DFT results

Calculations on CoNiZnF6 (P42nm) with PBE+U yield a largest spin moment on one atom of 2.790 μB.
With WC, we obtain for AuCrO2 (No. 166) (remark: not the ground state) a largest spin moment on one atom of 2.695 μB.
With DFT-PBE, we obtain for Y2Fe12P7 (No. 147) a largest spin moment on one atom of 0.890 μB.
Calculations on ZnNiF5 (P21/c) with DFT (r2SCAN) yield a largest spin moment on one atom of 2.190 μB.
Calculations on Sr2TiMnO6 (No. 225) with DFT-PBE yield a largest spin moment on one atom of 2.558 μB.
With HSEsol, we obtain for Cu4GaNbO8 (No. 119) a largest spin moment on one atom of 0.727 μB.
Calculations on BaMnSb2 (No. 139) (ε_[110] = +1.5%, uniaxial) with DFT-PBE yield a largest spin moment on one atom of 3.782 μB, an energy relative to the unstrained cell of 1.470 meV/atom and a uniaxial stress, positive in tension of 0.982 GPa. Measurements on BaMnSb2 (I4/mmm) find an ordered moment of 3.95 μB (for Mn, at 4 K, by neutron diffraction, on a single crystal).
Calculations on NaNdO2 (I41/amd) (on the lattice of NaGdO2) with HSEsol yield a largest spin moment on one atom of 2.825 μB.
Calculations on V2Al9Pb3 (No. 164) with DFT-PBE yield a largest spin moment on one atom of 0.000 μB.
Calculations on CdMnSSe (No. 156) (FM) with vdW-DF-C09 yield a largest spin moment on one atom of 4.530 μB.
Calculations on La2FeAlO6 (No. 123) with WC (remark: doubtful) yield a largest spin moment on one atom of 2.256 μB.
Calculations on CdCr4O9 (No. 85) with DFT (r2SCAN) yield a largest spin moment on one atom of 2.150 μB.